First-principles data

crystal, space group, system, method, remark, static k value, experiment
Al2B3N5, I-4m2, at 8 GPa, DFT (r2SCAN), -, 9, -
Mg2V2O7, C2/m, -0.5% biaxial strain in the (100) plane, DFT (r2SCAN), -, 42, "unstrained Mg2V2O7 (P-1): static permittivity 10.5 (polycrystal, microwave dielectric measurement)"
MgGa2Se2Te2, C2, "+2% biaxial strain in the (100) plane, other dimensions held", DFT (PBEsol), -, 11, -
Li3As, Pm-3n, on the lattice of Li3P, DFT (PBEsol), doubtful, 15, -
La3YS6, P3m1, -1% biaxial strain in the (11-20) plane, DFT (PBEsol), -, 19, -
Cs4TeSeS4, Cm, -, DFT (PBEsol), doubtful, 9, -
AlSbO4, P2/c, -, DFT (r2SCAN), -, 11, "AlSbO4 (P42/mnm): static permittivity 6.3 (ceramic, at 4 GHz)"
PbMg3Zn2Se6, Cm, -, DFT (PBEsol), -, 17, -
PbS, P2_1/m, at 6 GPa, DFT (r2SCAN), doubtful, 29, "PbS (Fm-3m) at ambient pressure: static permittivity 172 (300 K, low frequency)"
Ga4AlP5, I-4, -, DFT (PBEsol), -, 12, -
Ba3La4O9, R3, -, DFT (PBEsol), -, 30, -
CsRbZnTe, F-43m, -, DFT (PBEsol), -, 14, -
Ba4Se3Te, I4/mmm, -0.5% uniaxial strain along [110], DFT (PBEsol), -, 15, -
BaSrGa4O8, F-43m, -, DFT (r2SCAN), -, 14, -
Cs2H6GeO6, R-3, -, DFT (PBEsol), -, 7, -
TiGeO4, I-4m2, -, SG4, -, 17, -
Ga2Al2PSbAs2, Fmm2, -, DFT (r2SCAN), -, 12, -
Mg4ZnSe5, R3m, -, DFT (PBEsol), -, 8, -
KScTe2, P6_3/mmc, on the lattice of RbScTe2, DFT (r2SCAN), -, 15, -
Ga2AlAs3, Cmc21, -, DFT (PBEsol), doubtful, 14, -
MgNaAgSnS4, I-4, +1.6% uniaxial strain along [001], DFT (r2SCAN), -, 7, -
Lu2BiAsO8, C2, +2.4% biaxial strain in the (001) plane, DFT (PBEsol), "doubtful: the cells may differ in a second way, such as a distortion that only some of them made, so their differences needn't come from the stated change", 18, -
CaAl2S4, Cccm, -, DFT (PBEsol), -, 10, -
K2GeH6, P-3m1, on the lattice of K2SiH6, DFT (PBEsol), doubtful, 8, -
CuBS2, I-42d, -, DFT (r2SCAN), -, 9, -
LiCuGa2Se4, I-4, +1.5% uniaxial strain along [110], DFT (r2SCAN), -, 10, -
Ra2LaSbO6, R-3, -1.5% uniaxial strain along [11-20], DFT (PBEsol), -, 25, -
ilmenite-type NaNbO3, R-3, -, DFT (PBEsol), -, 15, NaNbO3 (Pbcm): static permittivity 600 (single crystal)
Zn5S4Te, I-4m2, -, DFT-LDA, doubtful, 10, -
Ba3In2O6, I4/mmm, -1% uniaxial strain along [110], DFT (PBEsol), -, 27, -
Ca3P2O8, C2/m, -, DFT (r2SCAN), -, 26, "Ca3P2O8 (α, P21/c): static permittivity 9.4 (ceramic, microwave frequency, sintered 1500 C for 8 h)"
Cs5AuO2Te, P4/mmm, -, DFT (PBEsol), doubtful, 11, -